DFT results

1. In2Ga3Al2Sb7 (space group R3m): SCAN+rVV10 (remark: doubtful: it includes the strain energy of another functional's geometry) formation energy -0.13 eV/atom
2. SO2 (space group Pmc21): rVV10 (remark: without LO-TO splitting) highest zone-center phonon frequency 1168 cm-1; vs measured: SO2 (Aea2): highest zone-centre phonon = 1322 cm⁻¹ (infrared absorption)
3. ZrTa2GaC2 (space group P63mc): HISS density of states within about 0.4 eV of the Fermi level 0.249 states/eV per atom
4. Zr2TaNbGe2 (space group Immm), +3% biaxial strain in the (001) plane, other dimensions held: r²SCAN density of states within about 0.2 eV of the Fermi level 0.480 states/eV per atom, energy relative to the unstrained cell 35.69 meV/atom, mean in-plane stress, positive in tension 9.468 GPa